HSE06 (relaxed in HSE06) gives hydrogen interstitial in a-InGaZnO4 (168-atom sample no. 4, Fermi level at the conduction band minimum, against ½H2) (remark: a learned potential made the glass; not checked against measurements; includes a lasting rearrangement of the glass) a formation energy at the energetically preferred site for a hydroxyl beside a pair of trapped electrons, net charge -1 of 0.05 eV. CCSD(T)//ωB97X-D3(BJ) gives gaseous FeO2 (name: iron dioxide) (remark: a ground state's spin is unsure) a vertical IE of 10.75 eV. optB88-vdW//rev-vdW-DF2 gives SiH2CH2CHCH2(ads) → SiHCH2CHCH2(ads) + H(ads) on Ni-terminated δ-Ni2Si(100) (axes b < a < c) (remark: the same calculation in rev-vdW-DF2 missed its lab check) a reaction barrier measured from the adsorbed reactant of 0.43 eV. r²SCAN gives the antipolar Pbca phase of HfO2 (clamped to the polar phase's (101) plane at -1% biaxial strain, in its own lowest orientation) (remark: not checked against measurements) a smallest pseudocubic lattice constant of 4.980 Å, an intermediate edge length of the pseudocubic cell of 5.055 Å and a max(a_pc, b_pc, c_pc) of 5.224 Å. scalar-relativistic MP2 gives a single gas-phase pair of neutral K and Pt atoms (lowest electronic state found, head-on collision, by centre-of-mass energy) (remark: not checked against measurements; lacks spin-orbit coupling, which matters here) a closest-approach distance at 1 eV of 1.797 Å, a closest-approach distance at 3 eV of 1.705 Å, a closest-approach distance at 10 eV of 1.536 Å, a closest-approach distance at 30 eV of 1.332 Å and a closest-approach distance at 100 eV of 1.077 Å. r²SCAN gives amorphous indium gallium oxide (2:1 In:Ga) with one O replaced by F (charge +1, as a fluoride ion, with F bonded to Ga at 1.94 Å, Ga at 1.95 Å) (remark: a learned potential made the glass) a harmonic frequency of the defect's highest localized mode with the host clamped of 452 cm^-1 and a Bader charge on that F atom of -0.79 e. LDA on r2SCAN geometries gives glide on (110) with slip vector 1/2[1-11] in tetragonal WSi2 (tungsten disilicide) (I4/mmm) (between atomic planes 2.27 Å apart) (remark: not checked against measurements) a γ_us (normal and lateral relaxation) of 2093 mJ/m². PBEsol on r2SCAN geometries gives substitutional Ag (Ag_Mo) in cubic Mo (molybdenum) (Im-3m) (remark: not checked against measurements) an E_sol(Ag) vs. bulk Ag of 1.83 eV. ωB97M-V/C-PCM//B3LYP-D4 with no outer waters and a literature proton hydration energy gives the aqueous equilibrium [Au(OH)3(H2O)] ⇌ [Au(OH)4]⁻ + H⁺ (remark: the same calculation in ωB97M-V/SMD missed its lab check) an acid ionization constant (pK_a) at 25 °C of 1.3. binary-encounter-Bethe (BEB) theory on Hartree-Fock orbitals with an ωB97M-V threshold predicts that gaseous MgH(OiPr) (name: hydrido(isopropoxo)magnesium) (remark: not checked against measurements) has a total electron-impact ionization cross section Q_ion(10 eV) of 0.155 Å², a total electron-impact ionization cross section Q_ion(12 eV) of 0.829 Å², a total electron-impact ionization cross section Q_ion(15 eV) of 2.27 Å², a total electron-impact ionization cross section Q_ion(20 eV) of 5.26 Å², a total electron-impact ionization cross section Q_ion(30 eV) of 9.39 Å² and a total electron-impact ionization cross section Q_ion(50 eV) of 12.6 Å². ωB97M-V/C-PCM//B3LYP-D4 gives Si–O bond cleavage at Si(OH)2-O in the Si(OH)2O(SiH2O)2 ring (a cluster model of strained SiO2) by HF in aqueous solution (3 further explicit waters, etchant at 1 mol/L, associative path) (remark: this method missed its lab check) a Δ‡G at 25 °C (greatest increase from the reactants or any preceding local minimum) of 62.8 kJ mol⁻¹ and a log10 of the Eyring rate constant per bond (s⁻¹) at 25 °C and 1 M etchant of 1.8. CCSD(T)//ωB97X-D3(BJ) predicts that dissociative electron attachment to gas-phase CF3CH2CHF2 yielding F⁻ and CHF2CH2CF2 (parent molecule: 1,1,1,3,3-pentafluoropropane) (remark: not checked against measurements) has a thermochemical threshold at 0 K of 2.06 eV. transition-state theory on HSE06-D3(BJ)//r2SCAN+rVV10 gives the etch step (*Ge)(*Si)GeCl2 + HCl(g) → (*Si)GeCl3 + *GeH (HCl breaking the Ge-Ge back bond; once the site has reacted with 1 Cl2) on (2×1) Si0.5Ge0.5(100) with one chlorine atom chemisorbed on each atom of the surface dimers (at the Ge that starts bonded to Cl at 2.18, Cl at 2.27, Si at 2.44 and Ge at 2.52 Å, whose 2.52 Å bond breaks, 1.22 nm² cell) (remark: r2SCAN+rVV10 missed its lab check on barriers; includes the strain of a crowded layer; one random arrangement of the alloy) a log10 of the forward rate per vacant site (s⁻¹) from the gas at a reactant partial pressure of 1 Torr and 25 °C of -21.1, a log10 of the forward rate per vacant site (s⁻¹) from the gas at a reactant partial pressure of 1 Torr and 250 °C of -10.5, a log10 of the forward rate per vacant site (s⁻¹) from the gas at a reactant partial pressure of 1 Torr and 600 °C of -4.8, a log10 of the rate constant in s⁻¹ for reaction from the adsorbed state at 25 °C of -14.7 and a log10 of the rate constant in s⁻¹ for reaction from the adsorbed state at 250 °C of -3.3. ωB97M-V/SMD//B3LYP-D4 gives the reaction of HCl with In(OH)2(H2O)–NH2 (model compound for InN) that cleaves the In–N linkage in aqueous solution (3 further explicit waters, etchant at 1 mol/L, its parts already together, a path on which the metal first binds the new group) (remark: this method missed its lab check; the change with temperature is unreliable; the metal has fewer neighbors than in many solids, so may react far more easily than its film; the metal may hold too few waters; ωB97M-V's barriers on metals are below measured ones) a Δ‡G at 80 °C (greatest increase from the reactants or any preceding local minimum) of 48.0 kJ mol⁻¹ and a log10(k_Eyring/s⁻¹) per bond at 80 °C with 1 mol/L pre-associated etchant of 5.8. ωB97M-V//ωB97X-D3(BJ) predicts that the removal of NSi2H6 from gaseous ZrCl3(NSi2H6) to leave ZrCl3 (remark: not checked against measurements) has a ΔE_diss(0 K) of 4.59 eV. HSE06+rVV10 on r2SCAN+rVV10 geometries gives a single Pd atom on unsupported pristine trigonal-prismatic (1H) monolayer MoS2 at 2% equibiaxial tensile strain (where it lands, in a periodic sheet of 81 atoms) a top filled electronic level, measured from the vacuum level on the side where the atom sits of -6.06 eV and a lowest unoccupied level relative to vacuum on the atom side of -4.46 eV. In the lab, the (111) surface of Pt (Fm-3m) shows a work function of 5.91 eV (single crystal, (111) face, from a critical review of measurements). r²SCAN predicts that the (111) surface of Pt (Fm-3m) (15.9 Å slab, relaxed in the 1×1 cell, cut between atomic planes 2.27 Å apart) (remark: a lower, probably false magnetic state was set aside) has a WF of 5.75 eV. LDA on r2SCAN geometries predicts that glide on (111) with slip vector 1/2[1-10] in cubic BeSe (beryllium selenide) (F-43m) (in the glide set) (remark: not checked against measurements) has a γ_us (normal relaxation only) of 3554 mJ/m². r2SCAN on r2SCAN+rVV10 geometries gives a surface Ru atom (bonded to H and 9 Ru; 1.2 Å below the adsorbate-free surface's top heavy atom) beside the adsorbed product of the step SiMe3(NMe2) → SiMe3* + NMe2* on Ru(0001), with a quarter layer of O in hcp hollows (2×2) (coverage 0.99 per nm²) (remark: the product may have lower forms) a Bader atomic charge q(Ru) in the electronic ground state of 0.03 e and a Bader charge of Ru with the core hole (hole charge included) of -0.25 e. r2SCAN + Landauer transport predicts that the Σ5 (430)/(100)[001] asymmetric tilt grain boundary in bcc Ta (remark: this method missed its lab check) has an areal resistance of 0.783 fΩ m², a 1 − T̄ for electrons incident from the (430) grain (T̄ = mean transmission probability) of 57.2 %, a 1 − T̄ for electrons incident from the (100) grain (T̄ = mean transmission probability) of 58.3 % and a ballistic Landauer conductance per unit area of 0.7374 ×10¹⁵ S/m². rev-vdW-DF2//r2SCAN+rVV10 predicts that initially clean m-ZrO2(-111) after O → 2 Br exchange at 1.5 O sites per nm² (1.33 nm² cell) has a vacuum level offset between the modified and unmodified surfaces (modified minus unmodified), referenced to the bulk-like region of the slab of 0.69 eV. scalar-relativistic LDA predicts that an isolated pair of neutral F and Ta atoms (lowest electronic state found, relative to the separate atoms) (remark: not checked against measurements; lacks spin-orbit coupling, which matters here) has an E_int at R = 0.8 Å of 158.9 eV, an E_int at R = 0.9 Å of 91.13 eV, an E_int at R = 1 Å of 51.58 eV, an E_int at R = 1.1 Å of 27.69 eV, an E_int at R = 1.2 Å of 12.83 eV and an E_int at R = 1.3 Å of 3.616 eV. CCSD(T)//ωB97X-D3(BJ) predicts that ion-pair production in the gas phase (e + AlCl2(PH3) → PH3⁺ + AlCl2⁻ + e) (remark: not checked against measurements) has a thermochemical threshold at 0 K of 7.98 eV. rev-vdW-DF2 predicts that atomic O adsorbed on N-terminated ε-TaN(10-11) has a Bader net charge Q_ads of -1.14 e, a ΔΦ upon adsorption (1 adsorbate per 1.12 nm²) of 0.15 eV and a highest harmonic vibrational frequency of the adsorbate of 611 cm^-1.